HSE06 gives H2NiO2 (space group P-3m1) (initialized in the P-3m1 phase) a computed band gap of 4.77 eV. Experimentally, it has a band gap of 3.5 eV (powder, UV-Vis diffuse reflectance edge).

LDA predicts that W2Pt (space group Fm-3m) (in the W2Ni lattice) has a computed band gap of 0.00 eV.

WC predicts that actinium dihydride (space group Fm-3m) (-2.25% strain applied along the [111] axis) has a computed band gap of 0.00 eV.

PBEsol gives InGa4AlSb6 (space group R3) a computed band gap of 0.00 eV.

HSE06@PBE predicts that wurtzite BeTe (space group P63mc) has a computed band gap of 2.89 eV. Experiment gives BeTe (F-43m) a band gap of 2.8 eV.

PBEsol gives FeCo2Ni (space group P4/mmm) (on the lattice of FePt2Ni) a computed band gap of 0.00 eV.

PBEsol predicts that SnSiGe8C2 (space group Cm) (under biaxial strain of -0.8% in the (010) plane) has a computed band gap of 0.00 eV.

PBE gives AgAlPt3O8 (space group R3m) ((0001)-plane biaxial strain: +2%, cell clamped out of plane) a computed band gap of 1.03 eV.

HSEsol gives Nb2WVO8 (space group Cmm2) ((001)-plane biaxial strain: -4.5%, cell clamped out of plane) a computed band gap of 0.00 eV.

GLLB-SC predicts that Cd3ZnSSe3 (space group Pm) has a computed band gap of 1.53 eV.

PW91 gives KNaInHg (space group P4/nmm) (in the SrNaInHg lattice) a computed band gap of 0.00 eV.

AM05 gives rock-salt hafnium carbide (space group Fm-3m) (under biaxial strain of +3% in the (110) plane) a computed band gap of 0.00 eV.

HSE06@PBE gives Mg3CTe (space group Pm-3m) ((001)-plane biaxial strain: +2.4%, cell clamped out of plane) a computed band gap of 1.37 eV.

optB88-vdW gives Sn2PtS3Se3 (space group Cm) ((001)-plane biaxial strain: +2.4%, cell clamped out of plane) a computed band gap of 0.50 eV.

PBEsol predicts that H2HgSnO4 (space group Pmc21) (under biaxial strain of +2% in the (001) plane) (remark: doubtful: the gap is so narrow that the bands may be crossed or inverted) has a computed band gap of 0.12 eV.

GW (G0W0@PBE) gives SnGeTe2 (space group Cm) (+2.25% biaxial strain in the (001) plane) (remark: doubtful: the step to a band edge, which was taken from another method's bands, may not hold here) a computed band gap of 0.27 eV.